Task: estimate the r2SCAN+U ΔSCF, scaled to measurement result for Rb2SrTaO3N (Pc, #7).
Answer: estimated position of the lowest-energy 4f–5d absorption of trivalent cerium 2.15 eV

Q: What does PBEsol ΔSCF, scaled to measurement give for LaYB2O6 (P-1, #2)?
A: The estimated position of the lowest-energy 4f–5d absorption of trivalent cerium is 3.41 eV.

Task: estimate the PBEsol ΔSCF, scaled to measurement result for CaLa5Si12ON21 (P1) (site: La1).
Answer: estimated position of the lowest-energy 4f–5d absorption of trivalent cerium 2.75 eV

Q: What does PBEsol ΔSCF, scaled to measurement give for GdH9C6O9 (P21)?
A: The estimated position of the lowest-energy 4f–5d absorption of trivalent cerium is 4.10 eV.

Q: What does r2SCAN+U ΔSCF, scaled to measurement give for LiCa2Mg2AlN4 (P-1)?
A: The estimated position of the lowest-energy 4f–5d absorption of trivalent cerium is 1.85 eV.

Task: estimate the PBEsol ΔSCF, scaled to measurement result for Li4BaSrCaSi2N6 (C2).
Answer: estimated position of the lowest-energy 4f–5d absorption of trivalent cerium 2.34 eV

Q: What does PBEsol ΔSCF, scaled to measurement give for RbYSiS4 (P21)?
A: The estimated position of the lowest-energy 4f–5d absorption of trivalent cerium is 2.93 eV.

Q: What does PBEsol ΔSCF, scaled to measurement give for CaLuHfO3N (Pnma, #62)?
A: The estimated position of the lowest-energy 4f–5d absorption of trivalent cerium is 2.55 eV.

Task: estimate the r2SCAN+U ΔSCF, scaled to measurement result for lanthanum dicyanamide (Cmcm, #63).
Answer: estimated position of the lowest-energy 4f–5d absorption of trivalent cerium 3.68 eV

Q: What does r2SCAN+U ΔSCF, scaled to measurement give for Ca3MgHfSi3O12 (Ia-3)?
A: The estimated position of the lowest-energy 4f–5d absorption of trivalent cerium is 2.72 eV.

Task: estimate the PBEsol ΔSCF, scaled to measurement result for Cs2RbLuH6 (Fm-3m).
Answer: estimated position of the lowest-energy 4f–5d absorption of trivalent cerium 2.23 eV

Q: What does PBEsol ΔSCF, scaled to measurement give for barytocalcite barium calcium carbonate?
A: The estimated position of the lowest-energy 4f–5d absorption of trivalent cerium is 3.54 eV.